DFT results

With DFT (r2SCAN), we obtain for COTi4 (space group I4_1md, No. 109) a cell volume per atom of 13 Å³/atom.

With r²SCAN+rVV10, we obtain for Ni3Sr2 (space group P-3m1, No. 164) a cell volume per atom of 25 Å³/atom.

Calculations on a random solid solution of Ir0.746Ag0.254 (space group Fm-3m, No. 225) with DFT (r2SCAN) yield a cell volume per atom of 15 Å³/atom.

Calculations on a random solid solution of Ba2.25Sr0.75GeO (space group Pnma, No. 62) with r²SCAN+rVV10 yield a cell volume per atom of 29 Å³/atom.

With DFT (r2SCAN), we obtain for perovskite IrO3Sr (space group Pnma, No. 62) a cell volume per atom of 12 Å³/atom.

Calculations on PtO (space group P42/mmc) with DFT (r2SCAN) yield a cell volume per atom of 13 Å³/atom. As measured, it has a volume of 12.34 Å³/atom (diffraction).

Calculations on a random alloy of ZnSnAs0.5P1.5 (space group I-42d) with r²SCAN+rVV10 yield a cell volume per atom of 23 Å³/atom.

With DFT (r2SCAN), we obtain for a random solid solution of Hf0.925Si0.075O2 (space group P2_1/c, No. 14) a cell volume per atom of 11 Å³/atom.

Calculations on a random solid solution of In3.833Sc2.167WO12 (space group R-3, No. 148) with DFT (r2SCAN) yield a cell volume per atom of 12 Å³/atom.

Calculations on ClHSSr (space group C2/m, No. 12) with r²SCAN+rVV10 yield a cell volume per atom of 26 Å³/atom.

With DFT (r2SCAN), we obtain for a random solid solution of La0.5Y0.5PtAl (space group Pnma, No. 62) a cell volume per atom of 21 Å³/atom.

Calculations on Y14ScIn (space group P4/mmm) with DFT (r2SCAN) yield a cell volume per atom of 32 Å³/atom.

Calculations on AsSe2SiZr2 (space group P-4m2, No. 115) with r²SCAN+rVV10 yield a cell volume per atom of 19 Å³/atom.

Calculations on a random alloy of Co0.5Cr1.5B (space group I4/mcm) with DFT (r2SCAN) yield a cell volume per atom of 9 Å³/atom.

With DFT (r2SCAN), we obtain for a random solid solution of Hf0.733Zn0.267Rh (space group Pm-3m, No. 221) (remark: The cell didn't keep the structure that is given, since it was strained by 7%, so its values are those of a distorted form) a cell volume per atom of 16 Å³/atom.

With r²SCAN+rVV10, we obtain for HfSe3Sn (space group P2_1/m, No. 11) a cell volume per atom of 27 Å³/atom.

Calculations on trigonal iron thiogallate with r²SCAN+rVV10 yield a cell volume per atom of 20 Å³/atom. In the lab, FeGa2S4 (P-3m1) shows a volume of 19.91 Å³/atom (diffraction).

Calculations on a random solid solution of BaZr0.476Sn0.524O3 (space group Pm-3m, No. 221) with DFT (r2SCAN) yield a cell volume per atom of 14 Å³/atom.

Calculations on a random solid solution of Sc0.5Zr0.5Al3 (space group Pm-3m, No. 221) with DFT (r2SCAN) yield a cell volume per atom of 17 Å³/atom.

Calculations on AsCaPd (space group Pnma, No. 62) with DFT (r2SCAN) yield a cell volume per atom of 22 Å³/atom.

With r²SCAN+rVV10, we obtain for CrGeTe3 (CGT) (space group R-3, No. 148) a cell volume per atom of 28 Å³/atom. When it is measured, the volume is 27.36 Å³/atom (270 K, diffraction).

With r²SCAN+rVV10, we obtain for a random alloy of Hg0.743Zn0.257Se (space group F-43m) a cell volume per atom of 27 Å³/atom.

Calculations on S9V2 (space group C2/c, No. 15) with r²SCAN+rVV10 yield a cell volume per atom of 21 Å³/atom.

With DFT (r2SCAN), we obtain for a random solid solution of Co0.75Cr0.25Si (space group P2_13, No. 198) a cell volume per atom of 11 Å³/atom.